Computed values

[r2SCAN] CsMgBeF₅ (P1): volume = 18 Å³/atom
[SevenNet-l3i5 (machine-learned potential)] Ba4SeTe3 (Pmmm), -0.8% biaxial strain in the (001) plane: volume = 42 Å³/atom
[PET-OMAD-S (machine-learned potential)] L10 AuCu (P4/mmm): volume = 14 Å³/atom; vs experiment: volume 14.39 Å³/atom (diffraction)
[HSE06] BeCd₄SeTe₄ (Imm2): volume = 31 Å³/atom
[PET-OMat-S (machine-learned potential)] In2AlN2As (P3m1): volume = 18 Å³/atom
[HSE03+SOC] LiAg2SO4F (P-42m): volume = 13 Å³/atom
[AM05] MnFeB2 (Amm2), +1.5% biaxial strain in the (001) plane: volume = 8 Å³/atom
[PET-MAD-S 1.6 (machine-learned potential)] zircon-type LuVO₄: volume = 13 Å³/atom; vs experiment: volume 12.80 Å³/atom (298 K, diffraction)
[MACE-MPA-0 (machine-learned potential)] Cs₂KCo₃Se₆ (C2/m), (100) in-plane biaxial strain of +1.2%: volume = 23 Å³/atom
[r2SCAN] ordered Ge₀.₅Si₀.₅O₂ (Cmmm): volume = 9 Å³/atom
[AM05] IrNi3 (Pm-3m): volume = 11 Å³/atom
[HSEsol] Al₂NP (R3m), (0001) in-plane biaxial strain of -3%: volume = 14 Å³/atom